Simulation summary

Crystal; Symmetry; System; Method; Result; measured
triclinic BiZn₂VO₆; P1̄; -; HSE06; calculated band gap 4.0 eV; band gap 2.4 eV (powder, diffuse reflectance)
hexagonal Hf₅Ge₃C; P6₃/mcm; -; r2SCAN+rVV10; formation energy -0.9 eV/atom; -
orthorhombic ordered GeAs₀.₅P₁.₅; Pnma; temperature: 300, bands: hse06, carriers: holes, doping: 19; r2SCAN's bands fitted to HSE06's (with spin-orbit coupling); band gap of the bands used, in HSE06 with spin-orbit coupling 1.96 eV; -
hexagonal Sr₂Ga₂I; P6₃/mmc; -; r2SCAN+rVV10; formation energy -1.0 eV/atom; -
trigonal SrLuTcH₆; P3m1; -; r2SCAN, static, by perturbation theory; "powder-averaged static d 36.76 pm/V; largest static d for like polarisations 54.60 pm/V"; -
Zr2RhH2; I4/mmm; -; r2SCAN; calculated band gap 0.0 eV; -
LuReC2; P63/mmc; -; r2SCAN; magnetic moment 0.0 μB/atom; -
triclinic CsK₂As₇P₄; P1̄; -; HSE06; calculated band gap 2.0 eV; -
hexagonal Ba₂Cd₂I; P6₃/mmc; -; PBEsol; resistivity at 300 K of a square wire 8 nm wide 53.2 μΩ cm; -
rhombohedral Li₄AuH₃; R3̄m; -; r2SCAN, from the optical spectrum; plasma energy of the free electrons 4.27 eV; -
orthorhombic In₂GeAs₂; Imm2; -; HSE06; calculated band gap 0.3 eV; -
IrSbS; Pmn21; temperature: 300; Boltzmann equation in r2SCAN; mean lattice thermal conductivity in r2SCAN at 300 K 27.1 W/(m K); -
trigonal K₂MgPb₆; P3̄m1; -; r2SCAN; volume 33 Å³/atom; -
tetragonal copper(I) tetrachloroaluminate; P4̄2c; -; the Bethe-Salpeter equation (on r2SCAN's bands); "binding energy of the lowest singlet exciton by the Bethe-Salpeter equation 1.088 eV; height of the first bright exciton above the lowest singlet 0.000 meV; separation of the lowest singlet from the first that isn't dark 0.000 meV; total oscillator strength of the first bright exciton 0.72 per nm³; best-polarised oscillator strength of the first bright exciton 1.1 per nm³; height of the lowest singlet exciton above the lowest triplet 338.1 meV"; -
Bi2As; P-3m1; -; vdW-DF3-opt2; "density 8.37 g/cm³; energy above competing phases 119 meV/atom; states at Fermi level 0.28 per eV per atom"; -
tetragonal Sr₂LaTe₃; I4/mmm; -; r2SCAN; calculated band gap 0.0 eV; -
hexagonal TaRhP₂; P6₃/mmc; -; r2SCAN; "density 9.52 g/cm³; energy above competing phases 108 meV/atom; cohesive energy 5.84 eV/atom; states at Fermi level 0.43 per eV per atom"; -
tetragonal Mn₂Be; I4/mcm; -; r2SCAN; "density 5.63 g/cm³; cohesive energy 3.48 eV/atom; states at Fermi level 0.342 per eV per atom"; -
AlB2-type BaGa2; P6/mmm; -; r2SCAN+rVV10; "width of the clear window above the lowest plasmon 0.00 eV; width of the hyperbolic range of photon energy 0.00 eV; chroma C* 20; lightness L* 61; redness a* 7; yellowness b* -18"; -
orthorhombic ordered CrSI₀.₅Br₀.₅; Pmm2; -; r2SCANh; "band gap by r2SCANh 1.50 eV; excess of the least direct gap over the band gap by r2SCANh 0.07 eV"; -
orthorhombic RbMgAlF₆; Imma; -; HSE06; calculated band gap 9.0 eV; -
monoclinic NaHfZrN₃; C2/m; -; r2SCAN; magnetic moment 0.0 μB/atom; -
monoclinic K₃H₅P₄O₁₄; C2/c; -; the Bethe-Salpeter equation (on r2SCAN's bands, from G0W0's gap); calculated photon energy of the first bright exciton (counted from G0W0's gap) 8.39 eV; -
orthorhombic RbCaI₃; Pnma; -; r2SCAN; "ratio of the heavier carrier's mean mass to the lighter one's 3.67; mean mass of the heavier carrier 4.91 mₑ"; -
rhombohedral CsPt₃Pb₄; R3̄m; -; a learned potential, which relaxed it where DFT didn't; "volume, as a learned potential alone relaxes it 30.63 Å³ per atom; formation energy, as a learned potential alone relaxes it -0.165 eV per atom; energy above rivals, as a learned potential alone relaxes it 63 meV per atom"; -
monoclinic Sr₂Os₃B₅; C2; -; r2SCAN; volume 15 Å³/atom; -
ScTi2B2O2; R-3m; -; r2SCAN+rVV10; "width of the hyperbolic range of photon energy 0.00 eV; chroma C* 14; lightness L* 79; redness a* -9; yellowness b* 10; least plasma energy over polarisations 2.99 eV"; -
tetragonal Li₂CaTeI₂; I4/mmm; -; r2SCAN+rVV10 with independent particles and HSE06's gap, at 589 nm; "birefringence at 589 nm, if that lies below the direct gap 0.075; refractive index at 589 nm, if that lies below the direct gap 2.23"; -
tetragonal PWO; -; -; r2SCAN; "highest zone-centre line's slope with pressure 2.36 cm⁻¹ per GPa; highest zone-centre line's Grüneisen parameter 0.19; highest Raman-active line's slope with pressure 1.70 cm⁻¹ per GPa; least Grüneisen parameter of a zone-centre line above 50 cm⁻¹ -0.52; bulk modulus under hydrostatic pressure 75 GPa; highest vibration at Γ, without the longitudinal shift 918 cm⁻¹"; highest zone-centre phonon 905 cm⁻¹ (scheelite, single crystal, Raman, Ag mode)
trigonal BaZnTh₂N₄; P3̄m1; -; HSE06; calculated band gap 1.8 eV; -
monoclinic Li₂NbO₃; C2/m; -; r2SCAN; "density 4.49 g/cm³; energy above competing phases 76 meV/atom; cohesive energy 5.56 eV/atom"; -
monoclinic Rb₆Zn₂O₅; C2/m; -; HSE06; calculated band gap 2.9 eV; -